At the GGA-PBE level, LuCo3B2 [P6/mmm] shows a spin moment per Co atom of 0.00 Bohr magnetons. According to MACE-MPA-0 (a learned potential that was trained on PBE), at its own relaxed structure and not DFT's, orthorhombic LaNi [Cmcm, orthorhombic] has a mean atomic volume of 23 Å³ per atom. According to HSE, tetragonal CsAuBr3 perovskite [I4/mmm] has a calculated lowest direct bandgap of 1.50 eV. In the lab, it shows an optical gap of 1.6 eV (distorted perovskite, optical reflectivity). At the MS2 level, Ag2Nb(S2)(P2S6) [Pnma] shows a cell length a of 12.436 Å, a unit-cell edge length b of 26.677 Å and a cell length c of 6.769 Å. Measurements on it find a = 12.219, b = 26.372, c = 6.752 Å (diffraction, on the paper's own axes).